cubic niobium palladium antimonide Nb3Pd4Sb4 [P-43m, cubic]
functional: PBE
total magnetic moment per atom: 0.24 μB/atom

rhombohedral intermetallic Li4BaBi2 [R-3m, rhombohedral]
functional: HSE06
ΔHf: -0.80 eV per atom

chalcopyrite CuGaSe2
functional: r²SCAN
r2SCAN-calculated ε_inf: 9.44
measured: electronic permittivity 7.3 (298 K, from refractive index squared)

monoclinic NbI2Br2 [C2/m, monoclinic]
functional: r²SCAN
calculated density: 4.80 g/cm3
signed distance to the hull of all other phases (positive above): 41 meV/atom
E_coh: 3.11 eV per atom

Pb2Mg(BO3)2 [R-3m]
functional: DD-r²SCANH with spin-orbit coupling
calculated VBM–CBM gap: 3.81 eV

monoclinic Li2CO3
functional: r²SCAN+D4
total magnetic moment per atom: 0.00 μB/atom

tetragonal Eu2SiSe4 [I-42d, tetragonal]
functional: r²SCAN+rVV10
total magnetic moment per atom: 2.00 μB/atom

Co3Si4O12 [C2]
functional: r²SCAN+U
maximum local magnetic moment: 3.09 μB
magnetization: 0.00 T
energy of the lowest non-ferromagnetic order relative to the ferromagnetic state: -6 meV per magnetic atom

trigonal Lu2NSeF [P3m1, trigonal]
functional: r²SCAN
ΔHf: -2.58 eV per atom

B2 ZrRu [Pm-3m, cubic]
functional: derived from r²SCAN and from the RPA on formation and cohesion (on PBE's orbitals)
shift in formation energy E_f due to the RPA correction: 0.05 eV per atom

monoclinic manganese chromium oxide MnCr2O5 [Cc, monoclinic]
functional: r²SCAN+U
calculated density: 5.06 g/cm3

MgMn2Fe3O8 [Cm]
functional: r²SCAN+U
calculated density: 4.64 g/cm3
signed distance to the hull of all other phases (positive above): 26 meV/atom

Na2SiAs2 [Ibam]
functional: PBE
calculated VBM–CBM gap: 0.64 eV

tetragonal Tl3Bi2O4I3 [P4/mmm, tetragonal]
functional: r²SCAN+rVV10
atomic volume: 23.8 Å3/atom

Ba2GeSe4 [P21/m]
functional: r²SCAN
atomic volume: 31.6 Å3/atom
measured: volume 30.72 Å³/atom (diffraction)

rhombohedral Na3Ag3W2O6F6 [R-3, rhombohedral]
functional: r²SCAN+rVV10
calculated density: 6.11 g/cm3
signed distance to the hull of all other phases (positive above): -22 meV/atom
E_coh: 4.83 eV per atom

rhombohedral lead chloride PbCl4 [R-3m, rhombohedral]
functional: PBE
ΔHf: -0.73 eV per atom

SrGeO3 [R-3]
functional: HSE06
atomic volume: 12.7 Å3/atom
measured: SrGeO3 (C2/c): volume 15.91 Å³/atom (293 K, diffraction)

orthorhombic lanthanum rhodium silicide La2Rh3Si5 [Ibam, orthorhombic]
functional: r²SCAN
calculated VBM–CBM gap: 0.00 eV
measured: band gap 0 eV (oI40 (Co3Si5U2 type), a metal, no gap)

orthorhombic rubidium indium hydride RbInH2 [Cmcm, orthorhombic]
functional: r²SCAN
atomic volume: 23.8 Å3/atom

CaMnF5 [C2/c]
functional: r²SCAN+U+rVV10
atomic volume: 14.3 Å3/atom
measured: CaMnF5 (P2/c): volume 14.28 Å³/atom (293 K, diffraction)

orthorhombic LaHfO2N [P2_12_12_1, orthorhombic]
functional: HSE06+D3
atomic volume: 13.5 Å3/atom

rhombohedral titanium vanadium boride TiVB4 [R-3m, rhombohedral]
functional: r²SCAN
atomic volume: 8.4 Å3/atom

orthorhombic rhodium antimonide RhSb2 [Pnnm, orthorhombic]
functional: PBE
atomic volume: 22.6 Å3/atom
measured: RhSb2 (P21/c): volume 21.58 Å³/atom (diffraction)